Task: estimate the r2SCAN result for Al2InPtSi2Sr3 [Amm2].
Answer: electronic DOS in a window of about ±0.2 eV centered on the Fermi energy 0.416 states/eV per atom

Q: What does HSE06 give for Fe2PdPt6 [C2/m]?
A: The electronic DOS in a window of about ±0.2 eV centered on the Fermi energy is 0.460 states/eV per atom, the spin polarization around the Fermi energy is -27.79 % and the largest local spin magnetic moment μ_spin is 3.739 μB.

Task: estimate the LDA result for Pd2Ti [I4/mmm] (-1.5% [100] uniaxial strain).
Answer: electronic DOS in a window of about ±0.2 eV centered on the Fermi energy 0.675 states/eV per atom and mean Fermi velocity ⟨vF⟩ 3.310 10⁵ m/s

Task: estimate the HSE06 result for In3AlN2As2 [Pm].
Answer: electronic DOS in a window of about ±0.2 eV centered on the Fermi energy 0.027 states/eV per atom

Q: What does LAK give for Al2Co2Sn [P-3m1]?
A: The electronic DOS in a window of about ±0.2 eV centered on the Fermi energy is 0.683 states/eV per atom.

Q: What does r2SCAN give for HfV4Mo [Cmmm] (on the lattice of TiV4Mo)?
A: The electronic DOS in a window of about ±0.2 eV centered on the Fermi energy is 1.104 states/eV per atom, the Hill-averaged shear modulus GH is 70.70 GPa, the E_Hill is 191.5 GPa, the VRH Poisson's ratio is 0.354, the polycrystalline longitudinal sound velocity is 5.798 km s⁻¹ and the polycrystalline transverse sound velocity is 2.753 km s⁻¹.

Q: What does HSE06 give for AsGa2P [P4/mmm]?
A: The electronic DOS in a window of about ±0.2 eV centered on the Fermi energy is 0.424 states/eV per atom and the mean Fermi velocity ⟨vF⟩ is 8.634 10⁵ m/s.

Q: What does MS2 give for Cu2Mg3PtY3 [P-62m] (P = 4 GPa)?
A: The electronic DOS in a window of about ±0.2 eV centered on the Fermi energy is 0.980 states/eV per atom.

Task: estimate the LDA result for Au2Ca2Mg [Immm].
Answer: electronic DOS in a window of about ±0.2 eV centered on the Fermi energy 0.536 states/eV per atom

Q: What does HSEsol give for In6PbSr2 [P-3m1]?
A: The electronic DOS in a window of about ±0.2 eV centered on the Fermi energy is 0.403 states/eV per atom.

Q: What does WC give for Ta3Pd2 [I4/mmm]?
A: The electronic DOS in a window of about ±0.2 eV centered on the Fermi energy is 0.698 states/eV per atom.

Q: What does LDA give for MnPd2In [Fm-3m] (+3% biaxial strain in the (001) plane)?
A: The electronic DOS in a window of about ±0.2 eV centered on the Fermi energy is 0.549 states/eV per atom, the mean Fermi velocity ⟨vF⟩ is 5.483 10⁵ m/s, the spin polarization around the Fermi energy is -32.47 %, the largest local spin magnetic moment μ_spin is 3.589 μB, the magnetocrystalline anisotropy energy (positive for an easy axis) is 0.085 meV atom⁻¹ and the Ku is 0.904 MJ/m³.
When unstrained MnPd2In (Fm-3m) is measured, the ordered moment is 4.3 μB (powder, for Mn, neutron diffraction).